Calculated properties

Mo3Si4C7 (R3m), under 2.5 GPa; SevenNet-l3i5 (machine-learned potential); volume 11.4 Å³ per atom
PoAsBr (P3m1); rev-vdW-DF2; volume 29.4 Å³ per atom
B1 yttrium monotelluride; r2SCAN; volume 29.3 Å³ per atom; vs experiment: volume = 28.57 Å³/atom (diffraction)
Fe2NiB (I-4); r2SCAN; volume 9.7 Å³ per atom
Co4NiVS8 (R3m), +2% (0001) biaxial strain; r2SCAN; volume 15.4 Å³ per atom
TaNbAu8 (P4/m); MACE-MPA-0 (machine-learned potential); volume 17.6 Å³ per atom
LiIBr2 (R-3m); HSE06; volume 31.9 Å³ per atom
Si (C2/m), +3.6% biaxial strain in the (010) plane; PET-MAD-S 1.6 (machine-learned potential); volume 22.2 Å³ per atom; vs experiment: unstrained Si (Fd-3m): volume = 20.02 Å³/atom (diffraction)